Computed values

| compound | space group | system | functional | remark | result | lab value |
|---|---|---|---|---|---|---|
| ZrV2O4 | Imma | cell parameters taken from TiV2O4 | r²SCAN | - | softest optical mode frequency at q = 0 (negative if unstable) 71.86 cm-1 | - |
| NiZnGa | Imma | - | GGA-PBEsol | - | density of states within about 0.2 eV of the Fermi energy 0.357 states/eV per atom; Hill shear modulus 56.71 GPa; VRH-averaged elastic modulus E 146.9 GPa; ν_VRH 0.295; aggregate compressional wave velocity VP 5.158 km/s; vt (polycrystal) 2.780 km/s | - |
| K6Cd3O | C2/m | - | GGA-PBEsol | - | density of states within about 0.2 eV of the Fermi energy 0.513 states/eV per atom | - |
| CsYLuF7 | Amm2 | - | GGA-PBEsol | - | bulk modulus B0 66 GPa | - |
| HfZr2ScGa4Sb4 | Imm2 | - | GGA-PBEsol | - | E_f -0.5 eV/atom | - |
| In3Ga2N4As | R3m | uniaxial [0001] strain of +2.25%, laterally clamped | GGA-PBEsol | - | calculated energy band gap 0.0 eV | - |
| HfTiCu4In2 | P4/mmm | - | r²SCAN | - | calculated density 9.537 g/cc; ⟨dNN⟩ 2.702 Å; a 4.430 Å; unit cell dimension c 6.300 Å; ⟨d⟩ from the Hf site to its 8 NNs 2.750 Å | - |
| Ta2WTi | Fm-3m | - | PBEsol+DMFT | - | maximum dynamically screened moment of a d shell in the paramagnetic state 0.316 μB; largest instantaneous d-shell moment m_inst 1.643 μB; quasi-particle mass in units of the bare band mass 1.115 | - |
| delafossite CuGaO2 | - | - | HSE06 | doubtful: it includes the strain energy of another functional's geometry | E_f -1.4 eV/atom | - |
| CsCl-type CaO | - | - | LDA | - | mean atomic volume 12 A^3/atom | CaO (Fm-3m): volume 13.95 Å³/atom (298 K, diffraction) |
| La2CdO2 | I4/mmm | on the lattice of La2ZnO2 | r²SCAN | - | density of states within about 0.2 eV of the Fermi energy 0.518 states/eV per atom | - |
| Sc2NS | R-3m | - | MACE-MPA-0 (machine-learned potential) | - | mean atomic volume 14 A^3/atom | - |
| Nb2Se5 | C2/m | - | MACE-MPA-0 (machine-learned potential) | doubtful: it relaxed to a cell whose proportions differ from the given one's by over 8% | mean atomic volume 35 A^3/atom | - |
| Ca3FeCu2O6 | C2/m | - | MS-B86bl | - | calculated energy band gap 0.0 eV | - |
| NiCuGa2 | I-4m2 | - | SCAN+rVV10 | - | E_f -0.2 eV/atom | - |
| LiCuHfBr6 | R3 | - | SevenNet-0 (machine-learned potential) | - | Hill shear modulus 2.86 GPa; VRH-averaged elastic modulus E 7.51 GPa; Γ-point frequency of the computational cell's topmost phonon branch 206.3 cm-1; ν_VRH 0.313 | - |